Calculated properties

CrHfN₂ (P-6m2) by PBEsol → density 10.82 g cm⁻³, mean distance to the closest neighbouring atom 2.124 Å, cell length a 2.985 Å, unit-cell parameter c 5.141 Å, average of the 6 shortest interatomic distances from the Cr site 2.098 Å
FeLi₂Te₂ (P-4m2), spins antiparallel between neighbouring (110) planes by PBE → net magnetization 0.00 μ_B/atom
FeNiPdPt (Pmmm), uniaxially strained by -1% along [001] by PBE → cell length a 3.697 Å, b 3.860 Å, unit-cell parameter c 3.827 Å, density 12.65 g cm⁻³, mean distance to the closest neighbouring atom 2.661 Å, smallest first-neighbour distance of palladium 2.661 Å
Co₇Si₄ (P-6m2), spins antiparallel between neighbouring (11-20) planes by LDA → net magnetization 0.00 μ_B/atom
stannic sulfide (Fd-3m) by PBE → effective mass of electrons 0.44 m_0
palladium by PBEsol → C44 77.51 GPa, Poisson's ratio (Hill) 0.379, polycrystalline P-wave velocity 4.775 km/s, S-wave velocity of the polycrystalline material 2.106 km/s, elastic Debye temperature θ_D 290.1 K; vs experiment: C44 = 71.73 GPa (cubic, single crystal, 300 K), Poisson's ratio = 0.39 (fcc, 298 K, annealed), longitudinal speed of sound = 4540 m/s (fcc, 293 K), transverse speed of sound = 1900 m/s (fcc), Debye temperature = 275 K (fcc, calorimetric, approximate)
Ba₃S₅Sn (I4/mcm), (001)-plane biaxial strain: +3% by revPBE → hole effective mass (harmonic mean over directions) 0.769 m_0
ZrGeO4 (Cmmm) by PBEsol → calculated E_g^dir 1.370 eV
CsLiN₂Sn (P-4m2), (001)-plane biaxial strain: -0.5% by PBEsol+D3(BJ) → average volume per atom 18.6 Å³ per atom
beta-trisilicon tetranitride, +3% strain along the [11-20] axis, no transverse cell relaxation by GFN1-xTB (tight binding) → elastic strain energy 9.980 meV per atom, longitudinal stress in uniaxial tension (+) or compression (−) 9.290 GPa
CuNi₂Sn (P-6m2) by PBE → lowest optical-branch frequency at the BZ center (negative for an imaginary mode) 132.1 cm-1
PbMgSSe (R3m) by SevenNet-l3i5 (machine-learned potential) → lowest optical-branch frequency at the BZ center (negative for an imaginary mode) 55.83 cm-1
C₂FeNa₂O₆ (R-3) by PBE+U → cell length a 5.046 Å, unit-cell parameter c 16.69 Å
WSSe, sheet by r²SCAN (remark: doubtful) → electron affinity 3.29 eV
GaInAsN (R3m) by PET-MAD-S 1.6 (machine-learned potential) → average volume per atom 19.0 Å³ per atom
GaIn₄N₆Sc (C2/m) by PBEsol → effective mass of electrons 0.10 m_0
AlAs₂Ga₂P (Pm), (001)-plane biaxial strain: -2% by GFN1-xTB (tight binding) → average volume per atom 22.1 Å³ per atom
S₅Sn₄Zn (I4/mmm) by HSE06 → calculated band gap 0.47 eV
carbon (R-3m), input structure: variant 1 in space group R-3m by rev-vdW-DF2 → density 2.248 g cm⁻³, mean distance to the closest neighbouring atom 1.423 Å, cell length a 2.465 Å, unit-cell parameter c 20.23 Å, shortest distance between carbon and a neighbouring atom 1.423 Å; vs experiment: C (phase not stated): density = 3.52 g/cm³ (single crystal, 298 K, listed as crystal)
hexagonal molybdenum(IV) telluride, (0001)-plane biaxial strain: -0.75% by LDA (remark: doubtful) → hole effective mass (harmonic mean over directions) 0.741 m_0
Pt₃S₂Se₄ (P3m1), (0001)-plane biaxial strain: +1.5% by r2SCAN+D3(BJ)-ATM (remark: doubtful: it relaxed to a cell whose proportions differ from the given one's by over 8%) → average volume per atom 20.5 Å³ per atom
MgO₄Zn₃ (Cc) by RPBE (remark: doubtful: it includes the strain energy of another functional's geometry) → energy relative to the Pm ordering 0.195 meV per atom
hafnium germanate (I4₁/a), shear strain of +2.25% between the [100] and [001] directions by optB88-vdW (remark: doubtful) → hole effective mass (harmonic mean over directions) 1.447 m_0
HfTiSi2 (P21/m) by r²SCAN → average volume per atom 15.9 Å³ per atom
Cs2MoNaF6 (Fm-3m), +2.4% biaxial strain in the (111) plane by PBEsol → net magnetization 0.30 μ_B/atom
Ga₂Ge₂Te₅ (R3m) by r2SCAN+rVV10 → average DOS within approximately ±0.2 eV of the Fermi level 0.263 states/eV per atom
Ga3AlAs4 (Amm2), +6.75% shear strain between [100] and [010] by PBEsol (remark: without LO-TO splitting) → top zone-centre optical mode 360 cm-1
Ga₄SSe₆TeTl₄ (Amm2) by r²SCAN (remark: doubtful: it includes the strain energy of another functional's geometry) → E_form -0.65 eV per atom
Cd₂Mn₂O₇ (Fd-3m) by HSE03 → maximum atom-resolved spin moment 2.942 μB
rock-salt scandium(III) nitride by PBEsol → K_0 213 GPa; vs experiment: bulk modulus = 221 GPa (powder, synchrotron XRD in a diamond anvil cell to 53.9 GPa)
Al₂B₃N₅ (R3m), uniaxially strained by +1.5% along [0001] by SevenNet-0 (machine-learned potential) → elastic strain energy 3.304 meV per atom, longitudinal stress in uniaxial tension (+) or compression (−) 8.977 GPa
EuBi2Al2O7 (R32) by PBE+U → net magnetization 0.58 μ_B/atom